Computed values

- Zn4GaAl [Pmmm]: SG4 ΔH_f 0.02 eV atom⁻¹
- Zr4Cu3In [P4/mmm]: PBEsol (remark: without LO-TO splitting) top zone-centre optical mode 220 cm-1
- CoNi3 [R-3m], under biaxial strain of +1.6% in the (0001) plane: r2SCAN strain along the (0001) plane normal -0.868 %
- Ta5Zn [P-62m]: r2SCAN+SOC near-Fermi-level density of states (DOS, window half-width ≈ 0.2 eV) 1.299 states/eV per atom
- Ti4CuAl3 [P3m1]: SevenNet-l3i5 (machine-learned potential) G_VRH 18.54 GPa, VRH Young's modulus 52.44 GPa, elastic modulus C11 112.5 GPa, elastic modulus C12 94.61 GPa, elastic modulus C13 87.30 GPa, elastic modulus C33 157.6 GPa
- AgCu5 [P4/mmm], +1.5% uniaxial strain along [110], other dimensions held: EAM (force field) (remark: without LO-TO splitting) top zone-centre optical mode 246 cm-1
- CsK2Br3 [P-3m1]: r2SCAN orientationally averaged effective hole mass (harmonic average) 1.599 mₑ
- CdHg6Se7 [R3m]: SG4 (remark: doubtful: it includes the strain energy of another functional's geometry) ΔH_f -0.23 eV atom⁻¹
- ordered Cd0.25Hg0.75Se0.25Te0.75 [R3m]: Stillinger-Weber (force field) bulk modulus K 45 GPa
- MgPbSeS [P1]: rMS-RPBEl (remark: doubtful) electron effective mass 0.50 mₑ
- Zn2GeTe4 [I-42m]: PBEsol lowest zone-center optical phonon frequency (negative if imaginary) 53.66 cm-1
- γ-indium monoselenide [R3m], shear strain of +1.12% between the [1-100] and [11-20] directions: DD-RSH-CAM calculated band gap 1.49 eV [measured: unstrained InSe (γ, R3m): band gap = 1.25 eV (single crystal, 298 K, PL peak energy, exfoliated multilayer flake about 20 nm thick, photoluminescence)]
- Li2TlI3 [P-4m2], at 4 GPa: HSE06 calculated band gap 3.21 eV
- CaLaPdGa [F-43m]: HSE06 calculated band gap 0.00 eV
- Ba2Cd2P2O [I4/mmm]: r2SCAN mean atomic volume 24.6 Å^3/atom
- La3SbTe2 [Immm]: PET-OMAD-S (machine-learned potential) mean atomic volume 33.0 Å^3/atom
- ScAgAlSn [Pmmm]: PBEsol bulk modulus K 89 GPa
- AgIn2SnBi [P3m1]: r2SCAN calculated band gap 0.00 eV
- Ta3Sb2 [R-3m]: MACE-MPA-0 (machine-learned potential) elastic modulus C11 193.5 GPa, elastic modulus C12 136.6 GPa, elastic modulus C13 83.95 GPa, elastic modulus C33 159.1 GPa, elastic modulus C44 8.63 GPa
- ordered Cd0.5Mg0.5S0.25Te0.5Se0.25 [Amm2]: MS0 ΔH_f -0.86 eV atom⁻¹
- scheelite strontium tungstate, uniaxial [110] strain of +1.6%: r2SCAN (remark: without LO-TO splitting) top zone-centre optical mode 931 cm-1 [measured: unstrained SrWO4 (I41/a): highest zone-centre phonon = 921 cm⁻¹ (room-temperature Raman scattering)]
- LaScAl2 [P4/mmm]: BEEF-vdW (remark: without LO-TO splitting) top zone-centre optical mode 252 cm-1
- Li5NBr2 [Immm]: B1WC mean atomic volume 16.8 Å^3/atom
- Pb2MgSnSe4 [P2/m]: HSE06 ΔH_f -0.71 eV atom⁻¹